r²SCAN+D3(BJ) gives Nb4 S4 Se1 Te3 in Pm a computed band gap of 0.0 eV.

HISS gives orthorhombic YInO3 a computed band gap of 5.2 eV. Measurements on YInO3 (P63cm) find a band gap of 3.8 eV (powder, diffuse reflectance edge).

HISS predicts that a (0001) slab of Al1 Ga8 Ni6 in R-3 (thickness t = 9.7 Å) has a computed band gap of 0.0 eV.

BLYP predicts that a (11-20) slab of C2 In1 Nb4 Ni1 in P-6m2 (thickness t = 7.8 Å) has a computed band gap of 0.0 eV.

GGA-PBEsol gives a (100) slab of Cu1 In1 Pd2 in I4/mmm (thickness t = 6.1 Å) a computed band gap of 0.0 eV.

HSE predicts that the (110) surface of TaNb2Al in P4/mmm (11.9 Å film) has a computed band gap of 0.0 eV.

PBEsol+D3(BJ) gives a (11-20) slab of ordered InP0.75As0.25 in R3m (thickness t = 10.5 Å) a computed band gap of 1.1 eV.

HSE predicts that a (101) slab of Ba1 Ca1 Pb1 in P4/nmm (thickness t = 8.9 Å) (remark: doubtful: the gap is so narrow that the bands may be crossed or inverted) has a computed band gap of 0.1 eV.

HSE gives a (010) slab of Co1 S4 Zr2 in Cm (thickness t = 7.2 Å) (remark: doubtful) a computed band gap of 0.6 eV.

HISS gives the (100) surface of LaCu2GaGe in P4/nmm (8.4 Å film) a computed band gap of 0.0 eV.

HSE predicts that a (001) slab of Bi2 Pd5 Sr1 in Immm (thickness t = 11.5 Å) has a computed band gap of 0.0 eV.

r²SCAN predicts that Ni2InSnBi2 in P42/mcm has a computed band gap of 0.0 eV.

DFT-LDA gives the (11-20) surface of Sc2InS in R-3m (5.3 Å film) a computed band gap of 0.0 eV.

DD-r²SCANH gives Cs2Sr2STe2 in C2/m a computed band gap of 4.1 eV.

r²SCAN+SOC predicts that a (001) slab of Au1 Pt4 Sn1 in P2_1/m (thickness t = 6.9 Å) has a computed band gap of 0.0 eV.

HSE12s gives K1 Na2 P1 in Fm-3m a computed band gap of 1.7 eV.